First-principles data

AlSbTe3 in R3m | PBE+D3(BJ) | volume 28.7 Å³/atom
tetragonal CaZrO2I2 in P4mm | GW (G₀W₀@PBE) | theoretical band gap 2.43 eV
Rb6AuCuO2 in P-6m2 | DFT-PBEsol (remark: doubtful) | electron effective mass 0.57 m_e
BC8 Ge | GFN1-xTB (tight binding) | volume 22.6 Å³/atom [experiment: Ge (Fd-3m): volume = 22.64 Å³/atom (298 K, diffraction)]
monoclinic BaZrAl8 in C2/m, +3.6% uniaxial strain parallel to [010] | DFT (r2SCAN) | density of states within about 0.2 eV of the Fermi level 0.353 states/eV per atom | uniaxial stress, positive in tension 2.531 GPa
WMoCSi in P3m1 | DFT (LDA) | volume 12.1 Å³/atom
Co9PtNi2 in P4/mmm | DFT-PBEsol | lattice constant a 3.520 Å | lattice constant c 10.47 Å | density 10.79 g/cm³ | mean distance to the nearest neighbour 2.447 Å | shortest distance from Ni to its first shell of neighbours 2.441 Å | longest distance from Ni to its first shell of neighbours 2.489 Å
tetragonal Ba2PbSnF8 in P4mm | PBE+D3(BJ) | volume 17.8 Å³/atom